| Crystal | Space group | System | experimental value | Theory | Remark | Result |
|---|---|---|---|---|---|---|
| KAu2BN2 | I4/mmm | - | - | WC | - | density of states N(E) averaged over approximately E_F ± 0.2 eV 0.359 states/eV per atom |
| PdBi | Fm-3m | - | - | DFT (PBE) | - | density of states N(E) averaged over approximately E_F ± 0.2 eV 0.504 states/eV per atom; average v_F 10.69 10⁵ m/s |
| LiO8 | C2/m | ε_biax = -1% in the (001) plane | - | r2SCAN+D3(BJ) | - | density of states N(E) averaged over approximately E_F ± 0.2 eV 0.325 states/eV per atom |
| MnAu2 | I4/mmm | +2.4% biaxial strain in the (001) plane | unstrained MnAu2 (I4/mmm): ordered moment = 3.6 μB (powder, for Mn, 0 K, neutron diffraction) | vdW-DF-cx | - | density of states N(E) averaged over approximately E_F ± 0.2 eV 0.329 states/eV per atom; average v_F 7.870 10⁵ m/s; spin polarization around the Fermi energy -6.65 %; largest single-site spin moment (m_max) 3.869 μ_B; energy difference ΔE with respect to the unstrained lattice 10.49 meV per atom; avg. in-plane stress (+ = tension) 4.096 GPa |
| Pt4GeSi3 | R3m | - | - | DFT (PBEsol) | - | density of states N(E) averaged over approximately E_F ± 0.2 eV 0.234 states/eV per atom |
| CrAu4 | I4/m | +1% strain applied along the [100] axis | unstrained CrAu4 (Au4X structure, I4/m): ordered moment = 3.2 μB (for Cr, literature magnetic measurement) | DFT (PBEsol) | - | density of states N(E) averaged over approximately E_F ± 0.2 eV 0.518 states/eV per atom; spin polarization around the Fermi energy 30.99 %; largest single-site spin moment (m_max) 3.575 μ_B |
| IrAuRuAl | Pmmm | P = 9 GPa | - | SCAN | - | density of states N(E) averaged over approximately E_F ± 0.2 eV 0.678 states/eV per atom; average v_F 4.442 10⁵ m/s |
| CrTe2 | - | 2D sheet, uniaxial Δa/a_0 = -0.8%, with a the shortest lattice vector | - | r2SCAN meta-GGA | - | density of states N(E) averaged over approximately E_F ± 0.2 eV 0.391 states/eV per atom; spin polarization around the Fermi energy 50.48 %; largest single-site spin moment (m_max) 2.984 μ_B |
| Co2GaAl | P4/mmm | ε_biax = -1% in the (110) plane | - | RPBE | - | density of states N(E) averaged over approximately E_F ± 0.2 eV 0.537 states/eV per atom; average v_F 2.495 10⁵ m/s; energy difference ΔE with respect to the unstrained lattice 2.661 meV per atom; avg. in-plane stress (+ = tension) -3.603 GPa |
| W2MoSi6 | I4/mmm | - | - | DFT (PBEsol) | - | density of states N(E) averaged over approximately E_F ± 0.2 eV 0.088 states/eV per atom |
| PtPdNi2Ge4 | Pm | -1.5% strain applied along the [010] axis | - | DFT (PBEsol) | - | density of states N(E) averaged over approximately E_F ± 0.2 eV 0.367 states/eV per atom; energy difference ΔE with respect to the unstrained lattice 1.106 meV per atom; axial stress under uniaxial loading (tensile positive) -1.516 GPa |
| La2FeAlO6 | Fm-3m | - | - | DFT-LDA | - | density of states N(E) averaged over approximately E_F ± 0.2 eV 0.446 states/eV per atom; spin polarization around the Fermi energy -99.97 %; largest single-site spin moment (m_max) 0.810 μ_B |
| Au2AgIn2 | P3m1 | +4.5% biaxial strain in the (0001) plane, other dimensions held | - | DFT-LDA | doubtful | density of states N(E) averaged over approximately E_F ± 0.2 eV 0.354 states/eV per atom |
| RuNiAl3 | I4mm | P = 7.5 GPa | - | PW91 | - | density of states N(E) averaged over approximately E_F ± 0.2 eV 0.312 states/eV per atom |
| CuGaAsCl | - | 2D sheet | - | r2SCAN meta-GGA | - | density of states N(E) averaged over approximately E_F ± 0.2 eV 0.478 states/eV per atom |
| MoCoSi | F-43m | - | - | DFT (PBE) | - | density of states N(E) averaged over approximately E_F ± 0.2 eV 1.471 states/eV per atom; average v_F 1.836 10⁵ m/s; spin polarization around the Fermi energy 11.00 %; largest single-site spin moment (m_max) 0.096 μ_B |
| Ba3CaN2O | P4/mmm | - | - | DFT (PBEsol) | - | density of states N(E) averaged over approximately E_F ± 0.2 eV 0.638 states/eV per atom |
| RuNiCuAl | P4mm | - | - | WC | - | density of states N(E) averaged over approximately E_F ± 0.2 eV 0.990 states/eV per atom; average v_F 2.594 10⁵ m/s |
| SnMoSe4 | P-6m2 | - | - | r2SCAN meta-GGA | - | density of states N(E) averaged over approximately E_F ± 0.2 eV 0.263 states/eV per atom |
| HfNbC2 | P-6m2 | cell parameters taken from TiNbC2 | - | DFT (PBE) | - | density of states N(E) averaged over approximately E_F ± 0.2 eV 0.619 states/eV per atom; average v_F 3.268 10⁵ m/s |
| Pb2RuO4 | I4/mmm | - | - | revPBE | - | density of states N(E) averaged over approximately E_F ± 0.2 eV 0.538 states/eV per atom |
| La2TiGaO6 | P4/mmm | - | - | MS2 | - | density of states N(E) averaged over approximately E_F ± 0.2 eV 0.272 states/eV per atom; spin polarization around the Fermi energy 61.58 %; largest single-site spin moment (m_max) 0.500 μ_B |
| Ti2AlC MAX phase | - | - | - | DFT (PBEsol) | - | density of states N(E) averaged over approximately E_F ± 0.2 eV 0.333 states/eV per atom |
| PtNiGeSi | P4mm | - | - | r2SCAN+rVV10 | - | density of states N(E) averaged over approximately E_F ± 0.2 eV 0.263 states/eV per atom |
| Zr2CN | R-3m | ε_biax = +3% in the (0001) plane | - | DFT (PBEsol) | - | density of states N(E) averaged over approximately E_F ± 0.2 eV 0.260 states/eV per atom; average v_F 7.868 10⁵ m/s; energy difference ΔE with respect to the unstrained lattice 33.78 meV per atom; avg. in-plane stress (+ = tension) 14.20 GPa |
| Ag6AlSn | Pmm2 | - | - | DFT (PBEsol) | - | density of states N(E) averaged over approximately E_F ± 0.2 eV 0.287 states/eV per atom |
| GaH2F | P4/mmm | - | - | DFT (PBE) | - | density of states N(E) averaged over approximately E_F ± 0.2 eV 0.062 states/eV per atom |
| Ir2Cu | I4/mmm | - | - | RPBE | - | density of states N(E) averaged over approximately E_F ± 0.2 eV 1.009 states/eV per atom; average v_F 3.574 10⁵ m/s |
| Mn3Co3Pt2 | P4mm | - | - | DFT (PBEsol) | not the ground state | density of states N(E) averaged over approximately E_F ± 0.2 eV 0.986 states/eV per atom; spin polarization around the Fermi energy -31.69 %; largest single-site spin moment (m_max) 3.436 μ_B |
| ZrRh3B2 | P6/mmm | - | - | optB88-vdW | - | density of states N(E) averaged over approximately E_F ± 0.2 eV 0.396 states/eV per atom |
| Ba2TiTaO6 | P4/mmm | -3% biaxial strain in the (110) plane | - | DFT (PBEsol) | - | density of states N(E) averaged over approximately E_F ± 0.2 eV 0.208 states/eV per atom; avg. in-plane stress (+ = tension) -13.27 GPa |
| TaNbW2 | F-43m | P = 6 GPa | - | r2SCAN meta-GGA | - | density of states N(E) averaged over approximately E_F ± 0.2 eV 0.663 states/eV per atom; average v_F 7.118 10⁵ m/s |